Calculated properties

Q: What does PBE+D3(BJ) give for WHf2MoS5Se3 [Pm]?
A: The calculated band gap is 0.00 eV.

Q: What does r2SCAN+rVV10 give for a freestanding sheet of α-SnO (2-layer slab)?
A: The calculated band gap is 1.19 eV.
In the lab, SnO (P4/nmm) shows an optical gap of 4.2 eV (nanostructure, 1 layer, electron energy-loss onset).

Task: estimate the PBE result for CaNi<sub>2</sub>P<sub>2</sub> [No. 139].
Answer: calculated band gap 0.00 eV

Q: What does HSE06 give for a (11-20) film of InAlN2 (about 8 Å thick (on the ordered crystal's own axes), with Sc for the outermost In)?
A: The calculated band gap is 2.71 eV.

Task: estimate the RPBE result for CdZn4SSe4 [Imm2].
Answer: calculated band gap 1.45 eV

Q: What does HSE06 give for a sheet of 2H-WSSe [P63mc] (2 layers)?
A: The calculated band gap is 1.52 eV.
Experimentally, WSSe (P3m1) has an optical gap of 1.9 eV (film, 1 layer, 0 K, photoluminescence).

Task: estimate the rev-vdW-DF2 result for the (11-20) surface of WC-type MoN [P-6m2] (5.7 Å film).
Answer: calculated band gap 0.00 eV
Experiment gives bulk MoN (P63mc) a band gap of 0 eV (a metal, no gap).

Q: What does PBEsol+D3(BJ) give for the (100) surface plane of Ga<sub>2</sub>NAs [No. 31] (film 7.1 angstroms in thickness)?
A: The calculated band gap is 1.27 eV.

Task: estimate the PBE result for the (11-20) surface plane of In<sub>3</sub>P<sub>2</sub>As [No. 156] (film 4.2 angstroms in thickness).
Answer: calculated band gap 1.73 eV

Q: What does PW91 give for the (001) surface of C54 TiSi2 [Fddd] (6.3 Å film)?
A: The calculated band gap is 0.00 eV.
Experiment gives bulk TiSi2 (face-centred orthorhombic, Fddd) a band gap of 0 eV (a metal, no gap).

Task: estimate the PBE0@PBE result for a freestanding sheet of ordered Sb<sub>2</sub>S<sub>1.5</sub>Se<sub>1.5</sub> [No. 26] (2-layer slab).
Answer: calculated band gap 1.95 eV
When Sb2S1.5Se1.5 (alloy, Pnma) is measured, the band gap is 1.33 eV (nanostructure, optical absorption).

Task: estimate the HSE06 result for the (11-20) surface plane of ordered ZnSe<sub>0.2</sub>Te<sub>0.8</sub> [No. 160] (film 8.5 angstroms in thickness).
Answer: calculated band gap 2.67 eV

Task: estimate the PBEsol result for the (010) surface plane of ordered Sb<sub>2</sub>Se<sub>1.5</sub>Te<sub>1.5</sub> [No. 12] (film 8.3 angstroms in thickness).
Answer: calculated band gap 0.66 eV
As measured, bulk Sb2Se1.5Te1.5 (alloy) has an optical gap of 0.09 eV (optical properties).

Q: What does PBEsol give for Co9Ag2Cu [Pm]?
A: The calculated band gap is 0.00 eV.

Q: What does PBE0@PBE give for a freestanding sheet of gamma-GaSe (3-layer slab)?
A: The calculated band gap is 2.56 eV.
In experiments on GaSe (R3m), the band gap is 3.5 eV (film, doped, 1 layer, 77 K, Scanning tunnelling spectroscopy).

Q: What does PBEsol give for InBAsP [Pmn21] (remark: doubtful: the gap is so narrow that the bands may be crossed or inverted)?
A: The calculated band gap is 0.11 eV.